Compound & Symmetry & Method & Magnetic moment [μB per atom] & measured \\
\hline
BaMn3Ge2 & #194 & r2SCAN & 0.60 & - \\
Na4LiCe3Se8 & #166 & r2SCAN+rVV10 & 0.06 & - \\
Sr3SnRuO7 & I4mm & r2SCAN & 0.17 & - \\
Na4U3TiN8 & #5 & r2SCAN & 0.00 & - \\
TiCuZn & #189 & r2SCAN & 0.25 & - \\
Rb2CaCrCl6 & #139 & r2SCAN+U+rVV10 & 0.00 & - \\
VCrRh6 & P-6m2 & r2SCAN & 0.00 & - \\
Ni2RhIr & #25 & r2SCAN & 0.00 & - \\
NaCuNpBr6 & #163 & r2SCAN+U+rVV10 & 0.33 & - \\
Rh2CrGe & #225 & r2SCAN & 1.01 & - \\
Rb2WCl4F2 & #12 & r2SCAN+U+rVV10 & 0.00 & - \\
π-GdBO3 & #15 & r2SCAN & 0.00 & saturation moment per atom 1.32 μB (powder, 2 K, magnetisation saturated in 9 T) \\